Calculated properties

According to PBE, VGe2 (space group I4/mmm) (at p = 3 GPa) has a calculated energy band gap of 0.0 eV.
According to PBEsol, In2NP (space group P3m1) has a N(E) within ~0.2 eV of EF of 0.128 states/eV per atom.
At the LDA level, As2Se3 (space group C2/m) shows a calculated energy band gap of 0.4 eV. In the lab, As2Se3 (phase not stated) shows an optical gap of 1.78 eV (single crystal, 298 K, photon energy where absorption coefficient is 100 cm-1).
According to SevenNet-l3i5 (machine-learned potential), PbSrSb4O12 (space group P-31m) has a volume per atom of 15 Å³/atom.
At the PBE level, Ni3Ag3Sn2 (space group Pmm2) (+0.5% biaxial strain in the (010) plane) shows a N(E) within ~0.2 eV of EF of 0.624 states/eV per atom.
At the PET-MAD-S 1.6 (machine-learned potential) level, CdHfMoO6 (space group P312) shows a volume per atom of 13 Å³/atom.
At the PBEsol level, TiHfCN (space group P4/mmm) shows a θD from the mean sound velocity of 681.1 K.
According to PET-MAD-S 1.6 (machine-learned potential), 6H-ZnS (space group P63mc) has a volume per atom of 20 Å³/atom. Experimentally, ZnS (4-layer polytype, P63mc) has a volume of 19.81 Å³/atom (diffraction).
At the PET-OMat-S (machine-learned potential) level, RuIrGeSi (space group P21) shows an E_form of -0.4 eV per atom.
At the MS2 level, Ru11Mo (space group Pmm2) (+3% uniaxial strain along [100]) shows a calculated energy band gap of 0.0 eV.
According to PBEsol, TiSiO4 (space group F-43m) (F-43m before relaxation) has a Voigt-Reuss-Hill Poisson ratio ν_VRH of 0.397, a longitudinal sound velocity vl (polycrystalline) of 8.935 km s⁻¹, a transverse sound velocity vt of the polycrystalline aggregate of 3.689 km s⁻¹ and a θD from the mean sound velocity of 453.3 K.
At the r²SCAN level, AuInSn3 (space group Cc) (uniaxially strained by -1% along [001]) shows a d_max from Sn to its first coordination shell of 3.066 angstrom and an average transverse strain of 0.406 %.